DFT results

We ran DFT (PBEsol) on the (001) surface of In [Im-3m] (11.2 Å film) and found that its specific surface energy is 0.54 J m-2. When In (phase not stated) is measured, the mean surface energy is 0.674 J/m² (high temperature, printed temperature unit doubtful).
When the (010) surface of CV2 [Pbcn] (8.5 Å film) is calculated with PET-OMAD-S (machine-learned potential), the specific surface energy is 3.47 J m-2.
We ran DFT (LDA) on a neutral Ga vacancy in NiGa2S4 [C2/m] (28-atom cell) (remark: doubtful) and found that its total spin magnetic moment of the cell is 1 μB and its largest single-site spin moment (m_max) is 0.847 μB.
We ran DFT (PBEsol) on trigonal Pb6S5Se [P-3m1] (remark: without LO-TO splitting) and found that its highest-frequency Γ mode without LO–TO splitting is 231 cm⁻¹.
When In substituting for Ge (In_Ge) (site 1 of 2) in monoclinic Ge2SiN4 [Cc] (1 out of 8) is calculated with mBJ, the total spin magnetic moment of the cell is 1 μB and the largest single-site spin moment (m_max) is 0.493 μB.
When PdAu2AgCu2Sn2 [Pm] is calculated with DFT (PBE), the DOS near EF (about ±0.4 eV) is 0.333 states/eV per atom and the formation energy referenced to the Pm phases of Pd3AgCu2Sn2 and Au3AgCu2Sn2 is -6.797 meV atom⁻¹.
We ran DFT (PBEsol) on a neutral Ge vacancy in SnGePAs [Cm] (36-atom cell, from the pure elements) and found that its formation energy is 1.42 eV.
When the (001) facet of FeSi-type chromium monosilicide (film thickness 9.1 Å) is calculated with DFT (PBEsol) (remark: doubtful), the WF is 4.43 eV. When CrSi (P213) is measured, the work function is 3.47 eV (298 K).
We ran rev-vdW-DF2 on a 2D sheet of 2H-tungsten telluride (4 layers thick) (remark: doubtful) and found that its hole effective mass mh* harmonically averaged over directions is 0.417 mₑ.
We ran DFT (PBE) on the (11-20) facet of trigonal Nb2CN [P3m1] (film thickness 9.8 Å) and found that its WF is 3.87 eV.
We ran DFT (PBE) on a (111)-oriented film of lutetium dihydride (LuH2) (thickness ~14 Å, I replacing the outermost H atoms) and found that its DOS near EF (about ±0.2 eV) is 0.151 states/eV per atom.
We ran DFT (PBEsol) on the (101) facet of tetragonal hafnium dioxide (film thickness 11.7 Å) and found that its E_vac − E_CBM is 2.58 eV. Measurements on HfO2 (phase not stated) find an electron affinity of 2.5 eV.
When the (110) facet of B1 lead sulphide (film thickness 12.5 Å) is calculated with DFT (PBE), the ionization potential (IP) is 4.48 eV. In the lab, PbS (Fm-3m) shows an ionisation energy of 5 eV (photoemission threshold).
When the (101) facet of tetragonal ScMo2Ga4 [I4/mmm] (film thickness 4.1 Å) is calculated with DFT (PBEsol), the specific surface energy is 1.47 J m-2.
We ran DFT (PBE) on pyrochlore yttrium hafnate [Fd-3m] and found that its lattice parameter a is 10.50 Å, its crystallographic density Dx is 7.418 g/cc, its average nearest-neighbor distance ⟨dNN⟩ is 2.128 Å and its average distance d_avg from Hf to the 6 nearest atoms is 2.073 Å.
We ran PBE+D3(BJ) on a neutral H interstitial (H_i) in monoclinic ordered Mg0.2Zn0.8O [Cm] (30-atom supercell, referenced to the pure elements) (remark: doubtful: it includes the strain energy of another functional's geometry) and found that its formation energy is 1.39 eV.
We ran DFT (PBE) on tetragonal Nb3NiZn [I4mm] and found that its lowest optical-branch frequency at the BZ center (negative for an imaginary mode) is 98.82 cm⁻¹.
We ran r2SCAN+rVV10 on a 2D sheet of herzenbergite (tin(II) sulfide) (1 monolayer) and found that its cleavage energy is 0.50 J m-2.
We ran DFT (LDA) on a 2D sheet of rhombohedral Bi3Se4 [R-3m] (2 layers thick) and found that its WF is 4.93 eV.
When a neutral C vacancy (V_C) (site 1 of 6) in trigonal TiSi5C6 [P3m1] (48-atom host supercell) is calculated with DFT (PBEsol) (remark: doubtful: the moment doesn't fit the electron count, so bands are partly filled on this k-mesh), the computed widest band gap in the vicinity of the Fermi level is 0.258 eV and the computed occupied-unoccupied gap is 0.000 eV.
When Nb substituting for Mo (Nb_Mo) in 2H-molybdenum(IV) sulfide (+1.5% (0001) epitaxial strain, dopant fraction 1/8) is calculated with PBE+D3(BJ), the lattice parameter a is 3.195 Å, the lattice constant c is 11.89 Å, the average distance from the impurity site to the 6 nearest atoms is 2.434 Å and the change in average atomic volume is -0.956 %.
We ran PET-MAD-S 1.6 (machine-learned potential) on gallium(III) phosphide (GaP) and found that its highest phonon frequency at q = 0 for the cell used in the calculation is 357.2 cm⁻¹.
When the (110) surface of Fe3Ni2 [C2/m] (11.2 Å film) is calculated with DFT (PBEsol), the computed E_gap is 0.00 eV.
When Mg2GeO4 [P-3m1] is calculated with DFT (PBE), the lattice parameter a is 6.066 Å and the lattice constant c is 4.993 Å.
When Si substituting for Sb (Si_Sb) in a sheet of BiSbTe3 (in-plane strain εxx = εyy = +0.8%, 14.3% Si) is calculated with DFT (PBEsol), the E_vac − E_CBM is 4.91 eV.
When tetragonal B8As4Bi3Sb [I-4m2] is calculated with DFT (PBE), the V/N is 16.9 Å3/atom.
We ran DFT (PBE) on tetragonal VTaC2 [P4/mmm] and found that its V/N is 10.3 Å3/atom.
We ran PET-MAD-S 1.6 (machine-learned potential) on the (11-20) facet of hexagonal TaWN2 [P-6m2] (film thickness 4.3 Å) and found that its specific surface energy is 2.55 J m-2.
We ran DFT (PBEsol) on the (100) surface of In2O3 [C2/m] (11.6 Å film) and found that its computed minimum direct band gap is 0.731 eV. Measurements on bulk In2O3 (Ia-3) find a band gap of 2.93 eV (single crystal, photoelectron spectroscopy).
When rhombohedral ordered Ga0.2Al0.8P [R3m] is calculated with DFT (PBE), the electron effective mass m* is 0.35 mₑ.
When the (10-10) facet of hexagonal ScAgGe [P-62m] (film thickness 3.9 Å) is calculated with DFT (PBEsol), the specific surface energy is 1.54 J m-2.
When the (101) facet of tetragonal CoNiSi4 [P4/mmm] (film thickness 6.2 Å) is calculated with BLYP (remark: doubtful: it includes the strain energy of another functional's geometry), the specific surface energy is 0.78 J m-2.